## rhombohedral Mo$_{2}$Pt (R32)
optB86b-vdW results
density of states within about 0.2 eV of the Fermi level: 0.842 states/eV per atom

## orthorhombic Ge$_{2}$SiC (Pmm2), -2% uniaxial strain along [010]
PBE results
remark: without LO-TO splitting
highest zone-center phonon: 732 cm⁻¹

## tetragonal Na$_{2}$CuInP$_{2}$ (P-4m2)
HSE03 results
computed band gap: 0.6 eV

## orthorhombic InOBr (Pmmn), +4.5% uniaxial strain along [010], other dimensions held
vdW-DF-cx results
energy relative to the unstrained cell: 12.24 meV/atom
uniaxial stress, positive in tension: 3.754 GPa

## orthorhombic ZrSiO$_{4}$ (Pmc2$_{1}$)
HSEsol results
computed band gap: 6.1 eV
lab value: ZrSiO4 (I41/amd): band gap = 7.1 eV (estimate from synchrotron-excited luminescence spectra)

## BiSbSeTe$_{2}$, 2D sheet
HSE06@PBE results
remark: doubtful
ionization energy: 5.1 eV

## tetragonal AgPdGa$_{6}$ (P4/mmm)
MACE-MPA-0 (machine-learned potential) results
volume: 19 Å³ per atom

## NaBiHf2O6 (P4/mmm), at 20 GPa
PBEsol results
computed band gap: 2.2 eV

## trigonal In$_{4}$Te$_{2}$SeS (P3m1)
r2SCAN+D3(BJ) results
lowest optical phonon at the zone centre (negative if imaginary): 16.90 cm⁻¹

## wurtzite SiGe (P63mc)
LDA results
shear modulus (Hill average): 62.04 GPa
Young's modulus (Hill average): 150.0 GPa
elastic constant C11: 179.4 GPa
elastic constant C12: 46.64 GPa
elastic constant C13: 29.29 GPa

## cubic perovskite LaAlO$_{3}$, -2.25% biaxial strain in the (001) plane, other dimensions held
PBE+D3 results
computed band gap: 3.3 eV
lab value: unstrained LaAlO3 (perovskite): band gap = 5.6 eV (d-state bandgap)

## WTe2 (Pmn21), -2% uniaxial strain along [010]
PBE results
computed band gap: 0.0 eV
lab value: WTe2 (1T' monolayer, Pmn21): band gap = 0.06 eV (monolayer, film, doped, ARPES)

## orthorhombic AgVF$_{5}$ (Pnma)
r2SCAN results
magnetic moment: 0.0 μB per atom

## tetragonal SrPbTi$_{2}$O$_{6}$ (P4mm)
r2SCAN results
computed band gap: 1.9 eV
lab value: Pb0.5Sr0.5TiO3 (alloy): optical gap = 3.55 eV (film)

## tetragonal Ba$_{2}$FeNbO$_{6}$ (P4/mmm)
PBE results
magnetic moment: 0.4 μB per atom

## hexagonal Ba$_{3}$ZrRu$_{2}$O$_{9}$ (P6$_{3}$/mmc), -3.6% biaxial strain in the (0001) plane, other dimensions held
PBEsol results
mean distance to the nearest neighbour: 2.120 Å
shortest distance from O to its first shell of neighbours: 1.936 Å
longest distance from O to its first shell of neighbours: 2.032 Å